{"formula": "tetrataenite (NiFe)", "case": "uniaxially strained by +1.5% along [001]", "experimental value": "unstrained NiFe (P4/mmm): volume 11.49 Å³/atom (diffraction)", "xc": "EAM (force field)", "volume [Å³ per atom]": 10.3}